Simulation summary

Crystal  Space group  System  experiment  Functional  Remark  Result
monoclinic Sn3S4Se2  C2/m  2D form, 1 layer  -  PBE  doubtful: it includes the strain energy of another functional's geometry  formation energy per atom -0.35 eV atom⁻¹
ZnSiN2  P3m1  (11-20) surface, 6.1 Å film  -  optB88-vdW  -  conduction band minimum below the vacuum level 4.36 eV
beta-quartz-type BeF2  -  -  volume = 12.43 Å³/atom (diffraction)  r2SCAN  -  atomic volume 12.1 Å^3/atom
Ga3Se2S  -  2D form  -  PBE  -  formation energy per atom -0.62 eV atom⁻¹
B2 AlSc  Pm-3m  Ta at the Sc position, 1 in 16  -  r2SCAN  -  DOS within ~0.4 eV of E_F 0.516 states/eV per atom
IrO2  P42/mnm  -  -  BLYP  -  DOS within ~0.4 eV of E_F 0.472 states/eV per atom
(010)-oriented orthorhombic NbTiB2 surface  Amm2  6.6 Å film  -  LDA  -  work function 3.74 eV
(11-20)-oriented hexagonal Cr2SbTe surface  P-6m2  4.0 Å film  -  HSE06  doubtful: this k-mesh is coarse for a metal  work function 4.86 eV